Simulation summary

Measurements on Tb (P63/mmc) find a saturation moment per atom of 9.25 μB. vdW-DF2 predicts that hcp terbium metal in P63/mmc, No. 194 (remark: 4f moments left out) has a magnetization M of 0.00 Bohr magnetons per atom.
r2SCAN+D3 gives ScOs2 in P63/mmc a magnetization M of 0.00 Bohr magnetons per atom.
Experimentally, CdCr2S4 (Fd-3m) has a saturation moment per atom of 0.8571 μB. DFT (r2SCAN) predicts that spinel CdCr2S4 in Fd-3m has a magnetization M of 0.86 Bohr magnetons per atom.
PBE+D3 gives molybdenum pentafluoride in C2/m, No. 12 (remark: D3 may have made this false) a magnetization M of 0.00 Bohr magnetons per atom.
rev-vdW-DF2 predicts that B20 CoSi in P213 has a magnetization M of 0.00 Bohr magnetons per atom.
r2SCAN+U+rVV10 gives vanadium(III) oxide chloride in Pmmn, No. 59 (remark: in its own antiferromagnetic order) a magnetization M of 0.00 Bohr magnetons per atom.
PBE+U gives CuMnO2 in C2/m, No. 12 (remark: in its own antiferromagnetic order) a magnetization M of 0.00 Bohr magnetons per atom.
vdW-DF3-opt2 gives neodymium orthoferrite (NdFeO3) (remark: in its own antiferromagnetic order; 4f moments left out) a magnetization M of 0.00 Bohr magnetons per atom.